Calculated properties

Ba5(BO3)3F [Pnma] by DFT (r2SCAN) → a-axis length 7.634 Å, b-axis length 14.835 Å, unit-cell parameter c 10.304 Å [expt.: a = 7.608, b = 14.83, c = 10.287 Å (293 K, diffraction, on the paper's own axes)]
CsCl-type LuIr by r2SCAN+D4 → formation energy from the elements -1.02 eV/atom [expt.: formation enthalpy -171 kJ/mol (298 K, high temperature calorimetry)]
gallium trichloride (GaCl3) [C2/m] by DFT (LDA) → a-axis length 11.783 Å, b-axis length 6.525 Å, unit-cell parameter c 6.750 Å, angle β between lattice vectors a and c 125.87 °
vacancy-ordered double perovskite cesium tellurium bromide by DFT (r2SCAN) → formation energy from the elements -1.25 eV/atom
gallium nitride (GaN) by hybrid DFT (HSE06) → volume 11.4 Å³/atom [expt.: volume 11.52 Å³/atom (diffraction)]
rocksalt thorium mononitride by LAK → volume 17.8 Å³/atom [expt.: volume 17.07 Å³/atom (diffraction)]
Heusler Ni2NbAl by optB86b-vdW → a-axis length 5.959 Å [expt.: a = 5.97 Å]
cubic CoSe2 [Pa-3] by AM05 → formation energy from the elements -0.34 eV/atom [expt.: formation enthalpy -105.5 kJ/mol (298.15 K, selected mean of calorimetric and electrochemical cell values)]
witherite (barium carbonate) [Pnma] by DFT-PBE → volume 15.7 Å³/atom [expt.: volume 15.23 Å³/atom (298 K, diffraction)]
monoclinic lithium zirconate by hybrid DFT (HSE06) → calculated E_gap 5.60 eV [expt.: smallest direct gap 5.5 eV (powder, UV-vis diffuse reflectance)]
indium(I) bromide (InBr) [Cmcm] by r2SCAN+D3 → calculated E_gap 1.08 eV [expt.: band gap 2.13 eV (an indirect exciton gap, at 2 K, by wavelength-modulated absorption, on a single crystal)]
C14 Laves phase HfMn2 by r2SCAN+D4 → a-axis length 5.140 Å, unit-cell parameter c 8.238 Å [expt.: a = 5.007, c = 8.237 Å (MgZn2 type (C14))]
hcp Y [P63/mmc] by PBE+D3 → volume 31.5 Å³/atom [expt.: volume 33.01 Å³/atom (diffraction)]
aluminum (Al) by MS2 → polycrystalline shear modulus G 29.0 GPa, tensile modulus (isotropic) 77.9 GPa, isotropic Poisson's ratio 0.343, C11 118 GPa, C12 65.0 GPa, C13 65.0 GPa [expt.: shear modulus 26.1 GPa (fcc, polycrystal), Young's modulus 70 GPa (thin rod), Poisson's ratio 0.35 (refined aluminium), C11 108 GPa (fcc, single crystal, 298 K), C12 62.6 GPa (single crystal, 293 K, ultrasonic)]
Sc3CrO6 [R-3] by PBE+D3 → formation energy from the elements -3.22 eV/atom
In2BP3O12 [P6_3/m] by hybrid DFT (HSE06) → volume 12.8 Å³/atom [expt.: volume 12.42 Å³/atom (293 K, diffraction)]
Mn5Si3-type Zr5Si3 [P63/mcm] by DFT-PBE → volume 19.3 Å³/atom [expt.: volume 18.71 Å³/atom (diffraction)]
KTaO3 [Pm-3m] by optB86b-vdW (remark: without LO-TO splitting) → highest-frequency Γ mode without LO–TO splitting 528 cm^-1 [expt.: highest zone-centre phonon 838 cm⁻¹ (cubic perovskite, 232 K, infrared reflectance)]
B20 iron germanide [P2_13] by AM05 → total magnetic moment per atom 0.51 μ_B/atom [expt.: net moment 0.5 μB/atom (on a bulk sample)]
zirconium trisulfide (ZrS3) [P2_1/m] by r2SCAN+D3 (remark: the highest polar mode's) → ω_TO(Γ) 537 cm^-1
rocksalt lead telluride by DFT (LDA) (remark: without LO-TO splitting) → highest-frequency Γ mode without LO–TO splitting 47 cm^-1 [expt.: highest zone-centre phonon 25.81 cm⁻¹ (rocksalt, single crystal, 100 K, inelastic neutron scattering)]
rhombohedral tetracesium lead hexabromide by RPBE → a-axis length 14.660 Å, unit-cell parameter c 18.075 Å [expt.: a = 13.722, c = 17.299 Å (293 K, diffraction)]
beryllium aluminum silicate (Be3Al2Si6O18) [P6/mcc] by HSEsol → polycrystalline shear modulus G 79.0 GPa, tensile modulus (isotropic) 208 GPa, isotropic Poisson's ratio 0.319, C11 318 GPa, C12 138 GPa, C13 129 GPa [expt.: shear modulus 79.2 GPa (beryl, 298 K, Voigt-Reuss-Hill average), Poisson's ratio 0.306 (beryl, single crystal, 298 K, sample of density 2.724 g/cm3, Hill average from single-crystal elastic constants, ultrasonic pulse), C11 278.1 GPa (beryl, single crystal, 298 K), C12 123.8 GPa (beryl, single crystal, 298 K), C13 118.5 GPa (hexagonal, single crystal, 298 K)]
skutterudite CoAs3 [Im-3] by rev-vdW-DF2 → formation energy from the elements -0.30 eV/atom
C15 LaRu2 [Fd-3m] by AM05 → local spin moment on La 0.00 μB, local spin moment on Ru 0.00 μB
Cs2ZnGe3Se8 [P2_12_12_1] by DFT-PBEsol → formation energy from the elements -0.63 eV/atom
marcasite chromium diantimonide by revPBE+D3 (remark: D3 may have made this false) → local spin moment on Cr 2.49 μB [expt.: ordered moment 1.94 μB (marcasite, for Cr, neutron diffraction)]
tetragonal molybdenum disilicide by revPBE+D3 → volume 12.8 Å³/atom [expt.: volume 13.42 Å³/atom (diffraction)]
magnesium oxide (MgO) by revPBE+D3 → maximum Gamma-point phonon wavenumber with the LO-TO correction 713 cm^-1, ω_LO(q → 0) 713 cm^-1 [expt.: zone-centre LO phonon 725 cm⁻¹ (cubic)]
K2EuGeSe5 [P2_1/c] by r2SCAN+rVV10 → volume 28.4 Å³/atom [expt.: volume 29.22 Å³/atom (167 K, diffraction)]
hcp gadolinium by PBEsol, Reuss's bound at 300 K, on the crystal relaxed again in that → K_0 34 GPa [expt.: bulk modulus 37.9 GPa (α, close-packed hexagonal, 300 K)]
K3Cu3Th2S7 [Cmcm] by r2SCANh → calculated smallest direct gap 2.28 eV [expt.: optical gap 2.49 eV (at an unstated temperature, by optical spectroscopy)]